baddeleyite (ZrO$_2$)
functional: PBE
atomic volume: 12.0 Å³ per atom
experimental value: volume 11.74 Å³/atom (diffraction)